Calculations on L21 Fe₂VAl with r2SCAN yield a formation enthalpy of -0.3 eV per atom.
Calculations on Ca₂ZnGe₂ (space group P4/mbm) with r2SCAN yield a formation enthalpy of -0.5 eV per atom.
With optB86b-vdW, we obtain for Zr₂HIBr₅ (space group Cm) a formation enthalpy of -1.2 eV per atom.
With PBEsol, we obtain for Mg2Pt (space group I4/mcm) a formation enthalpy of -0.7 eV per atom. When Mg2Pt (I4/mcm) is measured, the formation enthalpy is -195.6 kJ/mol (powder, 298 K, solution calorimetry in tin).
Calculations on Na2HgPb (space group F-43m) with LDA yield a formation enthalpy of -0.2 eV per atom.
With r²SCAN+rVV10, we obtain for Ba₂BiNbO₆ (space group R-3) a formation enthalpy of -2.8 eV per atom.
Calculations on ordered TlI₀.₅Cl₀.₅ (space group R-3m) with r²SCAN+rVV10 yield a formation enthalpy of -0.9 eV per atom.
With r2SCAN, we obtain for pseudobrookite Sc₂TiO₅ a formation enthalpy of -3.7 eV per atom.
With r2SCAN, we obtain for inverse spinel Mg₂SnO₄ (space group Imma) a formation enthalpy of -2.5 eV per atom.
With r2SCAN, we obtain for SrBeAsH (space group P3m1) a formation enthalpy of -0.9 eV per atom.
Calculations on ThIr (space group Cmcm) with r2SCAN yield a formation enthalpy of -1.1 eV per atom.
Calculations on Na₂PtO₃ (space group C2/m) with r2SCAN yield a formation enthalpy of -1.3 eV per atom.
Calculations on Sr2YSbO6 (space group Fm-3m) with r2SCAN yield a formation enthalpy of -2.9 eV per atom.
Calculations on K₂Cu₃Se₃ (space group P-62m) with r2SCAN yield a formation enthalpy of -0.7 eV per atom.
With vdW-DF3-opt2, we obtain for Bi₂CdZnO₆ (space group R3) a formation enthalpy of -1.2 eV per atom.
Calculations on Rb₂CuTaSe₄ (space group Fddd) with r²SCAN+rVV10 yield a formation enthalpy of -1.1 eV per atom.
Calculations on rhombohedral LiNbO₃ (space group R3c) with r²SCAN+D4 yield a formation enthalpy of -2.8 eV per atom. In the lab, LiNbO3 (R3c) shows a formation enthalpy of -1365.2 kJ/mol (hexagonal, 298 K).
With r²SCAN+rVV10, we obtain for IrI3 (space group Cmcm) (no spin) a formation enthalpy of -0.1 eV per atom.
With r2SCAN, we obtain for WSb₂O₆ (space group P2₁) a formation enthalpy of -1.8 eV per atom.
Calculations on Lu₂Y₂Ge₃ (space group I2₁3) with r2SCAN yield a formation enthalpy of -1.0 eV per atom.
With r²SCAN+rVV10, we obtain for Ge2O3 (space group R-3) a formation enthalpy of -1.6 eV per atom.
Calculations on Mg₃Al₃C₃N (space group P3m1) with r2SCAN yield a formation enthalpy of -0.3 eV per atom.
Calculations on B2 LuIr (space group Pm-3m) with r2SCAN yield a formation enthalpy of -1.0 eV per atom. As measured, it has a formation enthalpy of -171 kJ/mol (298 K, high temperature calorimetry).
Calculations on AlSiS₄ (space group C2/m) with r2SCAN yield a formation enthalpy of -0.8 eV per atom.
With r2SCAN, we obtain for WRe2Al (space group P63/mmc) a formation enthalpy of 0.1 eV per atom.
Calculations on Pb2I3Br (space group P21/m) with r²SCAN+rVV10 yield a formation enthalpy of -0.8 eV per atom.
With HSE06, we obtain for K₂RuSnH₆ (space group Fm-3m) a formation enthalpy of -0.1 eV per atom.
Calculations on OsO2 (space group P42/mnm) with rev-vdW-DF2 yield a formation enthalpy of -1.0 eV per atom. Experimentally, it has a formation enthalpy of -294.6 kJ/mol (tetragonal, 298 K).
With r2SCAN, we obtain for LiMgIn2 (space group I-4m2) a formation enthalpy of -0.2 eV per atom.
With r2SCAN, we obtain for NaN (space group I-4m2) a formation enthalpy of 0.0 eV per atom.
Calculations on NaBa₂(BO₃)F₂ (space group P-42₁m) with r2SCAN yield a formation enthalpy of -3.1 eV per atom.
With r²SCAN+rVV10, we obtain for SrBe₂P₂ (space group I4/mmm) a formation enthalpy of -0.8 eV per atom.